{"compound": "Cu₅FeSc₄Ga₂O₁₃", "space_group": "P-6m2, hexagonal", "method": "r2SCAN+U", "bulk elastic modulus [GPa]": 161}
{"compound": "ScSn₃Bi₅", "space_group": "P3m1, trigonal", "method": "r2SCAN+rVV10", "average volume per atom [Å³ per atom]": 33.5}
{"compound": "HfP₂Se₇", "space_group": "P1, triclinic", "method": "r2SCAN+rVV10", "magnetic moment [μ_B/atom]": 0.00}
{"compound": "InMo₃N₅", "space_group": "Pmm2, orthorhombic", "method": "r2SCAN meta-GGA", "formation energy per atom [eV/atom]": -0.39}
{"compound": "Ba2Fe3PdAs4", "space_group": "P42/mcm", "method": "r2SCAN meta-GGA", "modulus of rigidity (G) [GPa]": 32, "Young's modulus (Y) [GPa]": 81}
{"compound": "Mn3Zn2Ge5", "space_group": "Cmmm", "method": "r2SCAN meta-GGA", "largest site-resolved magnetic moment [μB]": 3.84, "μ_0M_s [T]": 0.01, "magnitude of the spin polarisation of the Fermi-level density of states [%]": 6, "energy change from FM to the most stable non-FM ordering [meV per magnetic atom]": -76}
{"compound": "MgSi₂B₁₂", "space_group": "Cmc2₁, orthorhombic", "measured": "MgSi2B12 (Pnma): volume 9.35 Å³/atom (diffraction)", "method": "r2SCAN meta-GGA", "average volume per atom [Å³ per atom]": 9.4}
{"compound": "LaFeSiH", "space_group": "Pnma, orthorhombic", "method": "r2SCAN meta-GGA", "largest site-resolved magnetic moment [μB]": 2.22, "μ_0M_s [T]": 0.00, "energy change from FM to the most stable non-FM ordering [meV per magnetic atom]": -117}
{"compound": "Ta₃Bi", "space_group": "P4/nmm, tetragonal", "method": "the learned potential PET-MAD, at its own relaxed structure and not DFT's", "mean atomic volume of the MLFF-optimized structure [Å³ per atom]": 21.34, "E_f (MLIP energies, MLIP-relaxed geometries) [eV/atom]": 0.049, "ML-potential decomposition energy (negative if stable, all structures relaxed with the same potential) [meV atom⁻¹]": 49}
{"compound": "La3AlO", "space_group": "Pm-3m", "method": "r2SCAN+rVV10", "magnetic moment [μ_B/atom]": 0.00}
{"compound": "Ag₃NSeO₃", "space_group": "R3c, rhombohedral", "method": "DD-r2SCANH with spin-orbit coupling", "calculated electronic band gap [eV]": 2.62}
{"compound": "Cr2SiOSe4", "space_group": "P3m1", "method": "r2SCAN+rVV10", "remark": "the magnetic order is undecided", "largest site-resolved magnetic moment [μB]": 2.94, "μ_0M_s [T]": 0.12, "magnitude of the spin polarisation of the Fermi-level density of states [%]": 58, "energy change from FM to the most stable non-FM ordering [meV per magnetic atom]": -3}